Simulation summary

GGA-PBEsol run on RuCoSi4 [#123], pressure: 8 GPa finished: calculated electronic band gap = 0.00 eV
GGA-PBEsol run on SrBaHf2O6 [#123] finished: ρ = 7.967 g/cm³, mean nearest-neighbour distance = 2.229 Å, lattice parameter a = 4.134 Å, cell parameter along the c axis = 8.267 Å, average nearest-neighbor distance at the 6-coordinate Hf site = 2.067 Å
r²SCAN+rVV10 run on open-framework elemental silicon (Si24) [#63], +1.5% isotropic strain within the (100) plane finished: mh* (harmonic average over directions) = 0.294 m₀, energy relative to the unstrained structure = 6.340 meV/atom, average in-plane stress (σxx + σyy)/2 (tensile > 0) = 3.038 GPa; vs measured: unstrained Si (phase not stated): hole mass = 0.16 m_e (smallest effective mass)
mBJ run on MgSc2HfO6 [#164] (remark: doubtful) finished: mh* (harmonic average over directions) = 3.040 m₀
GGA-PBEsol run on strontium zirconium oxide (SrZrO3) [#221], pressure: 20 GPa finished: lattice parameter a = 4.000 Å, ρ = 5.884 g/cm³, mean nearest-neighbour distance = 2.166 Å, average nearest-neighbor distance at the 6-coordinate Zr site = 2.000 Å; vs measured: SrZrO3 (cubic perovskite, Pm-3m) at ambient pressure: a = 4.154 Å; SrZrO3 (cubic, Pm-3m) at ambient pressure: density = 5.48 g/cm³ (theoretical density)
SevenNet-0 (machine-learned potential) run on NiBi2 [#12], -2.4% isotropic strain within the (001) plane finished: volume per atom = 23.5 Å3/atom
r²SCAN run on Pb2In2O5 [Ima2] finished: mh* (harmonic average over directions) = 1.266 m₀
PET-MAD-S 1.6 (machine-learned potential) run on Ba2BiTaO6 [#148], -1% isotropic strain within the (0001) plane finished: volume per atom = 15.6 Å3/atom
PET-OMat-S (machine-learned potential) run on ZrTi3Si4 [#6] finished: E_f = -0.79 eV/atom
PET-OMat-S+D3(BJ) (machine-learned potential) run on rutile-type zirconium oxide, -1.2% isotropic strain within the (100) plane finished: volume per atom = 12.8 Å3/atom; vs measured: unstrained ZrO2 (P21/c): volume = 11.70 Å³/atom (diffraction)
vdW-DF2 run on Si2GeO6 [C2], -2% biaxial strain in the (001) plane finished: calculated minimum direct band gap = 4.141 eV
PBE+D4 run on Li3Cd [#225] finished: DOS within ~0.2 eV of EF = 0.444 states/eV per atom, mean magnitude of the group velocity on the Fermi surface = 8.066 10⁵ m/s, Hill shear modulus = 9.35 GPa, Young's modulus (Voigt–Reuss–Hill average) = 24.69 GPa, C11 = 26.27 GPa, C12 = 21.31 GPa
rev-vdW-DF2 run on FeNbSe4 [#10], pressure: 1 GPa finished: lattice parameter a = 5.704 Å, lattice constant b = 3.418 Å, cell parameter along the c axis = 6.094 Å, ρ = 6.495 g/cm³, mean nearest-neighbour distance = 2.454 Å, shortest bond length from Fe to its first coordination sphere = 2.421 Å
r²SCAN run on VMo2N3 [#194] (remark: doubtful: it includes the strain energy of another functional's geometry) finished: E_f = -0.76 eV/atom
rev-vdW-DF2 run on MnNbSe4 [#187] finished: ρ = 6.175 g/cm³, mean nearest-neighbour distance = 2.533 Å, lattice parameter a = 3.407 Å, cell parameter along the c axis = 12.41 Å, average nearest-neighbor distance at the 6-coordinate Mn site = 2.468 Å
GGA-PBEsol run on SrAl2SnO6 [#155] (remark: doubtful: it includes the strain energy of another functional's geometry) finished: E_f = -2.49 eV/atom
GGA-PBEsol run on Ga5BiAl2O12 [#146] finished: lattice parameter a = 5.078 Å, cell parameter along the c axis = 27.22 Å, ρ = 6.585 g/cm³, mean nearest-neighbour distance = 1.936 Å
revPBE run on TiCrC2 [Fd-3m] finished: magnetization M = 0.23 μB per atom
GGA-PBEsol run on HfTi2VO8 [Pm] finished: max. atomic spin moment ms = 0.733 Bohr magnetons
PET-OMAD-S (machine-learned potential) run on InGa3O6 [#146], +2.4% [0001] uniaxial strain finished: energy relative to the unstrained structure = 4.277 meV/atom, uniaxial stress σ (positive in tension) = 5.237 GPa
GGA-PBE run on HfZrN [#65], -3.6% isotropic strain within the (100) plane finished: DOS within ~0.2 eV of EF = 0.456 states/eV per atom, average in-plane stress (σxx + σyy)/2 (tensile > 0) = -17.06 GPa
PBEsol+SOC run on CsGaCuAs2 [P-4m2] finished: calculated electronic band gap = 0.00 eV
GGA-PBE run on Ti3V3GeSi2 [P-62m], on the lattice of Ti3Co3GeSi2 finished: DOS within ~0.2 eV of EF = 0.950 states/eV per atom
PET-MAD-S 1.6 (machine-learned potential) run on YIn2N3 [#164] finished: C44 = 81.59 GPa, VRH Poisson's ratio = 0.259, longitudinal wave speed cL in a polycrystal = 6.238 km/s, polycrystalline transverse sound velocity = 3.558 km/s, θD from elastic constants = 498.4 K